Computed values

Q: What does r²SCAN+rVV10 give for a free-standing (010) film of 4 cation layers cut from antipolar orthorhombic (Pbca) Hf0.5Zr0.5O2 (indexed on a 10.0 × 5.2 × 5.1 Å cell, Hf and Zr in alternate planes, bare) (remark: not checked against measurements)?
A: The eff. coordination no., cation layer 1 from the surface, avg. of both faces is 5.25 and the eff. coordination no., cation layer 2 from the surface, avg. of both faces is 6.7.

Task: estimate the DFT (r2SCAN) result for wurtzite AlN with Lu on 33.3% of the cation sites ((0001) film at +3% biaxial strain, one quasi-random Al32Lu16N48 cell, single domain) (remark: not checked against measurements).
Answer: elastic constant C11 255 GPa, elastic constant C12 114 GPa, elastic constant C13 117 GPa, elastic constant C33 185 GPa and elastic constant C44 107 GPa

Q: What does RPBE give for N1 Ti1 (space group Fm-3m, #225) (at a constant hydrostatic pressure of 4 GPa)?
A: The lattice parameter a is 4.251 angstrom.
Measurements on N1 Ti1 (rock salt, Fm-3m) at ambient pressure find a = 4.24 Å (300 K).

Q: What does HSE06 on r²SCAN geometries give for a Zn atom (bonded to 5 O; 3.65 Å from the defect) at interstitial H (charge -1; as a hydroxyl; nearest metals Ga at 2.3 Å, Zn at 2.4 Å, Zn at 2.7 Å, Zn at 2.8 Å and In at 3.0 Å) in amorphous indium gallium zinc oxide with an atomic ratio of In:Ga:Zn = 1:3:6 (remark: such values missed their lab check; a learned potential made the glass; metals trap two of the electrons, and in HSE06 such forms are almost never as stable as charge +1)?
A: The ⁶⁷Zn quadrupole coupling C_Q (eQV_zz/h) is 19.9 MHz.

Task: estimate the ωB97M-V/SMD//B3LYP-D4 result for Si–Ge bond cleavage in SiHF2-GeH3 (a cluster model of SiGe) by OH⁻ in aqueous solution (plus 3 explicit H2O, etchant conc. 1 M, proceeding associatively) (remark: this method missed its lab check).
Answer: reactant complex (RC) electronic energy relative to infinitely separated reactants -21.1 kJ/mol, electronic energy of INT1 (adduct) relative to the isolated reactants -133.6 kJ/mol, electronic energy change from the isolated reactants to transition state 2 (Si-Ge bond dissociation) -94.6 kJ/mol, electronic energy of the bond-cleaved second intermediate (new substituent at the center) measured from the reactants at infinite separation -109.3 kJ/mol, electronic energy of the third transition state (hydrogen transfer) with respect to the separated reactants -91.7 kJ/mol and E_el(product complex) − E_el(separated reactants) -229.1 kJ/mol

Task: estimate the r²SCAN+rVV10 result for bare rutile TiO2(110) (remark: this level lies at the slab's back; a thin slab's edges, which may be those of its other face).
Answer: E_VBM vs. vacuum level -7.53 eV

Task: estimate the scalar-relativistic r²SCAN result for an isolated pair of neutral Cl and Te atoms (lowest electronic state found).
Answer: energy of the HOMO with the atoms 2 Å apart -5.00 eV and energy of the HOMO with the atoms 2.2 Å apart -5.38 eV

Task: estimate the r²SCAN+rVV10 result for H2S on Si0.5Ge0.5(100)-(2×1):H, one H on every dimer atom (not dissociated, surface concentration 0.82E14 cm-2) (remark: one random arrangement of the alloy).
Answer: deformation energy of the substrate 0.01 eV, adsorbate distortion energy 0.00 eV, E_int between the deformed adsorbate and surface -0.23 eV, nonlocal dispersion contribution to the adsorption energy -0.14 eV, adsorption-induced change in zero-point energy 0.04 eV and largest harmonic wavenumber of the adsorbed species 2688 cm-1

Task: estimate the transition-state theory on ωB97M-V//r²SCAN+rVV10 result for the reaction C3H9Si* + H2 → C3H10Si + H* at a full inhibitor layer of hexamethyldisilazane (bound by SiMe3(NHSiMe3) + H* → SiC3H9* + SiC3H11N; 0.7 per nm²) on SiOCH model surface of methylated a-SiO2 (2.8 Si-CH3/nm², 1.4 OH/nm²) (lateral cell area 1.45 nm², under 10 Pa of gas) (remark: r2SCAN+rVV10 missed its lab check on layers' densities and losses; one patch of a glass that a learned potential made; the slab may have a lower form).
Answer: Arrhenius activation energy of the reaction from the adsorbed state at 250 °C 2.73 eV, decadic logarithm of the rate coefficient in s⁻¹ for reaction out of the adsorbed state at 250 °C -15.8, lg(k_rev/s⁻¹), T = 250 °C -4.3, Arrhenius activation energy of the gaseous product's desorption step, 250 °C 0.39 eV, log10(k_des/s⁻¹) of the gaseous product at 250 °C 11.9 and log10 of the reaction probability per surface collision at 250 °C -28.6

Q: What does optB86b-vdW give for a bilayer of α-In2Se3-type In2S3 (fourfold side up) on α-In2Se3-type In2S3 (fourfold side down) sliding from AbBcA BaCcB to AbBcA CbAaC stacking (sites lettered from the bottom, anions in capitals) (remark: not checked against measurements; a layer's own planes slip at some shifts, so it may keep its form only by symmetry; sensitive to the choice of valence shells; a change to the β form may be easier than sliding)?
A: The interlayer sliding barrier is 22.44 meV per unit cell and the area-normalised energy barrier to interlayer sliding is 1.719 meV/Å².

Task: estimate the r²SCAN+rVV10 on rev-vdW-DF2 geometries result for an ordered monolayer of the alcohol C4H10O (R-OH → RO* + ½ H2, R = butyl) on clean Ru(0001) single-crystal surface (3.97 × 10¹⁴ molecules/cm², 1 per cell) (remark: this kind of calculation missed its lab check; such changes were mostly too negative).
Answer: work function shift relative to the uncoated surface -1.92 eV

Task: estimate the DFT (r2SCAN) result for interstitial H in amorphous In-Ga oxide (In:Ga = 1:1) (charge +1, as a hydroxyl whose O is bonded to In at 2.06 Å, In at 2.15 Å, with the next O 1.66 Å from H) (remark: a learned potential made the glass; this method's wavenumbers just missed their lab check).
Answer: harmonic vibrational frequency of the O-H stretch 3041 cm-1, R_O-H 0.997 angstrom and q_Bader(H) 0.62 e

Task: estimate the DFT (r2SCAN) result for the (41-51) twin boundary of WC (WC structure) (remark: not checked against measurements).
Answer: work of separation W_sep to relaxed, clean crystal surfaces 4.45 J/m2 and bulk W_sep on the GB planes 8.34 J/m2

Task: estimate the r²SCAN ΔSCF result for a defect pair of substitutional Ge on the Al site and substitutional F on the O site in alpha-Al2O3 (charge 0, atom: Ge with 5 O at 1.97 to 2.34 Å and 1 F at 2.33 Å, part of the defect) (remark: such values missed their lab check).
Answer: ΔE_B(Ge 2p) relative to Ge_Al (q = +1) -2.51 eV, Ge 2p initial-state CLS vs. Ge_Al (q = +1) -2.44 eV and final-state screening term in ΔE_B(Ge 2p) relative to Ge_Al(q = +1) -0.07 eV

Q: What does scalar-relativistic CCSD(T) give for the isolated neutral Ne–Ne diatomic system (lowest-lying state found, measured from the free-atom dissociation limit) (remark: the same calculation in r2SCAN missed its lab check on noble gases' repulsion below 80 eV)?
A: The E_int at R = 0.1 Å is 7647.9 eV, the E_int at R = 0.125 Å is 5366.2 eV, the E_int at R = 0.15 Å is 3960.3 eV, the E_int at R = 0.2 Å is 2396.2 eV, the E_int at R = 0.25 Å is 1570.8 eV and the E_int at R = 0.3 Å is 1062.1 eV.

Q: What does B3LYP-D4/C-PCM give for the intermediate in the aqueous cleavage of the Si-O bond of Si(OSiH3)3-OH (a cluster model of SiO2) by acetic acid (3 further explicit waters, etchant at 1 mol/L, associative path; at this point: adduct)?
A: The distance between the central Si and the leaving O is 1.892 angstrom.